Calculated properties

With PBE+D3(BJ)-ATM, we obtain for neutral V_{Pd} (next to 6 Pd and 6 Pt) in Pd2 Pt1 (space group P3̄m1, No. 164) (24-atom supercell) (remark: doubtful) a density of states within about 0.4 eV of the Fermi level of 1.506 states/eV per atom.
With GGA-PBE, we obtain for neutral V_{S} (site 2 of 4) in a sheet of Hf1 S8 Ta1 Zr2 (24-atom supercell) a work function of 5.21 eV.
Calculations on Ba1 Bi2 Cl8 (space group C2/m, No. 12) with GGA-PBEsol yield a hole mass (harmonic mean over directions) of 1.200 m_e.
With PET-MAD-S 1.6 (machine-learned potential), we obtain for In1 N2 Zr1 (space group P4/mmm, No. 123) a volume of 12.5 Å³ per atom.
With PBE+D3(BJ), we obtain for wurtzite ZnS (112̄0) (7.6 Å thick) a computed smallest direct gap of 2.795 eV. In experiments on bulk ZnS (2H, P63mc), the band gap is 3.91 eV (2 K, gap at Gamma).
Calculations on beta-Pt₂Si (101̄0) (11.2 Å thick) with PET-OMat-S (machine-learned potential) (remark: doubtful: the cells may differ in a second way, such as a distortion that only some of them made, so their differences needn't come from the stated change) yield a surface energy of 1.37 J/m².
Calculations on Cu2 Rh1 (001) (space group I4/mmm, No. 139) (10.9 Å thick) with GGA-PBEsol yield a density of states within about 0.2 eV of the Fermi level of 1.075 states/eV per atom.
With DFT-LDA, we obtain for Mg_{Al} in Al4 As1 P1 Sb2 (space group P4̄2m, No. 111) (1 out of 16) a computed widest gap near the Fermi level of 0.368 eV and a computed gap between filled and empty levels of 0.000 eV.
Calculations on C3 In3 Sc1 (space group P6̄m2, No. 187) with PET-OMat-S (machine-learned potential) yield a volume of 18.3 Å³ per atom.
With DFT-LDA, we obtain for Sr2NbTiO6 (space group P4/mmm) a density of states within about 0.4 eV of the Fermi level of 0.192 states/eV per atom.
Calculations on neutral Pb_{Ag} (3-fold site) in Ag5 O6 Pb2 (space group P3̄1m, No. 162) (26-atom supercell) with GGA-PBE yield a density of states within about 0.4 eV of the Fermi level of 0.168 states/eV per atom.
Calculations on vanadium on the Ti site in cubic SrTiO₃ (12.5% V substitution) with GGA-PBEsol yield a lattice constant a of 3.883 Å, a mean distance from the doped site to its 6 nearest neighbours of 1.907 Å and a change in volume per atom of -0.737 %.
Calculations on rutile TiO2 (space group P42/mnm) with MACE-MPA-0 (machine-learned potential) yield a volume of 10.7 Å³ per atom. In the lab, TiO2 (P42/mnm) shows a volume of 10.41 Å³/atom (diffraction).
Calculations on neutral V_{La} (site 2 of 2) in Cl2 La2 P2 Sr1 (space group Cc, No. 9) (28-atom supercell) with GGA-PBEsol yield a mean outward shift of the defect site's first shell of neighbours of 0.025 Å and a largest shift of a host atom of 0.914 Å.
With r2SCAN+D3(BJ), we obtain for Pb_{Ga} in Ga1 In1 Se1 Te1 (space group R3m, No. 160) (25% Pb substitution) (remark: doubtful) a lattice constant c of 25.43 Å.
With GGA-PBEsol, we obtain for N_{O} (6-fold site) in Hf1 O6 Sr2 Ti1 (space group I4/m, No. 87) (8.33% N substitution) a net spin moment of the cell of 1 μB and a largest spin moment on one atom of 0.451 μB.
Calculations on O substituting for N (site 2 of 4) in TaMoN2 (space group P3m1) (1 in 16) with GGA-PBEsol yield a substitution energy of -0.44 eV.
With WC, we obtain for C2 W1 Zr1 (112̄0) (space group P6̄m2, No. 187) (9.1 Å thick) a computed band gap of 0.00 eV.
With GGA-PBEsol, we obtain for neutral V_{Al} in Al3 Ga1 N4 (space group P4̄3m, No. 215) (32-atom supercell) a net spin moment of the cell of 3 μB and a largest spin moment on one atom of 0.422 μB.
Calculations on the (110) surface of TiCoCuAl (space group P4mm) (5.9 Å film) with r2SCAN+rVV10 (remark: doubtful: it includes the strain energy of another functional's geometry) yield a surface energy of 2.04 J/m².
With DFT-LDA, we obtain for C1 Ge1 (112̄0) (space group R3̄m, No. 166) (16.3 Å thick) (remark: doubtful: it includes the strain energy of another functional's geometry) a surface energy of 1.88 J/m².
Calculations on rhombohedral GeTe (112̄0) (4.2 Å thick) with GGA-PBEsol yield a mean distance to the nearest neighbour of 2.756 Å, a distance between the film's outermost nuclei of 2.226 Å and a shortest distance between two atoms of 2.756 Å.
With r2SCAN meta-GGA, we obtain for neutral V_{S} in wurtzite CdS (36-atom supercell) a mean outward shift of the defect site's first shell of neighbours of -0.389 Å and a largest shift of a host atom of 0.670 Å.
Calculations on Hf3 N8 Nb4 Zr1 (space group P6̄m2, No. 187) with GGA-PBEsol yield an energy of formation of -1.63 eV per atom.
Calculations on In substituting for Sn in Cu2ZnSnSe4 (space group I-42m) (1 in 4) with PBE+D3 (remark: doubtful: it includes the strain energy of another functional's geometry) yield a substitution energy of -0.41 eV.
Calculations on Ga2 Li1 Ru1 (space group Fm3̄m, No. 225) with GGA-PBEsol (remark: doubtful: it includes the strain energy of another functional's geometry) yield an energy of formation of -0.33 eV per atom.
With rev-vdW-DF2, we obtain for neutral Te_{Mo} (next to 6 Se) in Mo1 Se1 Te1 (space group P6̄m2, No. 187) (24-atom supercell, elemental reference states) a defect formation energy of 4.44 eV.
With GGA-PBE, we obtain for Se_{Br} in Br1 Cl2 Rb3 (space group P6̄m2, No. 187) (1 out of 4) a lattice constant a of 4.655 Å, a lattice constant c of 12.62 Å, a mean distance from the doped site to its 6 nearest neighbours of 3.503 Å and a change in volume per atom of 0.257 %.
Calculations on O_{N} in C1 N2 Ta6 (space group P3̄1m, No. 162) (1 out of 6) with SevenNet-l3i5 (machine-learned potential) yield a substitution energy of 0.12 eV.
Calculations on Ca1 Cd1 O6 Si2 (space group C2/c, No. 15) with mBJ yield a hole mass (harmonic mean over directions) of 2.886 m_e.
With r2SCAN+rVV10, we obtain for neutral V_{C} (site 1 of 2) in C2 N3 Nb3 W2 (space group P3m1, No. 156) (40-atom supercell) a density of states within about 0.4 eV of the Fermi level of 0.237 states/eV per atom.
With optB88-vdW, we obtain for Hf1 O8 Ta2 W1 (space group P1̄, No. 2) a volume of 12.0 Å³ per atom.